## ordered Ba0.5Sr0.5CaNCl [No. 160], 1 + 1 superlattice
GGA-PBE results
elastic constant C44: 23.78 GPa
Poisson's ratio (Hill average): 0.265
longitudinal speed of sound in a polycrystal: 4.797 km/s
transverse speed of sound in a polycrystal: 2.714 km/s
elastic Debye temperature: 319.1 K

## IrNiRu2 [No. 139]
r²SCAN results
remark: doubtful: it includes the strain energy of another functional's geometry
energy of formation: 0.10 eV/atom

## N2NbSY [No. 187]
r²SCAN results
remark: doubtful: it includes the strain energy of another functional's geometry
energy of formation: -1.63 eV/atom

## ordered GeS0.5Te0.5 [No. 8]
GGA-PBE results
remark: doubtful
mean electron mass: 0.16 m_e

## MnCoNi [I4mm]
PET-OMat-S (machine-learned potential) results
elastic constant C44: 159.4 GPa
highest zone-centre vibration of the computed cell: 287.7 cm⁻¹
Poisson's ratio (Hill average): 0.087
longitudinal speed of sound in a polycrystal: 5.156 km/s
transverse speed of sound in a polycrystal: 3.467 km/s
elastic Debye temperature: 512.9 K

## ordered ScVAl0.5Ga0.5As [No. 4], 2 + 2 superlattice
DFT-LDA results
density of states within about 0.4 eV of the Fermi level: 0.658 states/eV per atom

## Hg2Nb3Zr3 [No. 155], 1 + 1 superlattice
GGA-PBEsol results
remark: doubtful
density of states within about 0.4 eV of the Fermi level: 1.014 states/eV per atom

## ordered Hf0.5Zr0.5Ge0.5Si0.5O4 [No. 3], 2 + 2 superlattice
MACE-MPA-0 (machine-learned potential) results
bulk modulus: 217 GPa

## PdPtSi2 [No. 11]
GGA-PBEsol results
density of states within about 0.4 eV of the Fermi level: 0.260 states/eV per atom

## As2BiCo2Pd2Sb [No. 25], 2 + 2 superlattice
GGA-PBEsol results
volume: 17.2 Å³/atom

## CSSiSn, two-dimensional (2D) nanosheet, two layers, turned 180°, Sn over Sn
GGA-PBEsol results
remark: doubtful
ionization energy: 3.83 eV

## Fe2Co2NiPd [P3m1], 1 + 1 superlattice
PET-OMat-S (machine-learned potential) results
energy of formation: 0.06 eV/atom

## Fe2NiPd [No. 123]
LAK results
net moment: 1.74 μB/atom

## delafossite ScAgO2 [R-3m]
GGA-PBEsol results
computed band gap: 2.19 eV
observed: optical gap 3.8 eV (powder, diffuse reflectance)

## ordered TiMo0.5W0.5Se4 [No. 187], 1 + 1 superlattice
rev-vdW-DF2 results
density of states within about 0.4 eV of the Fermi level: 0.336 states/eV per atom

## HgSe4SiZn [No. 82]
PET-OMAD-S (machine-learned potential) results
energy of formation: -0.42 eV/atom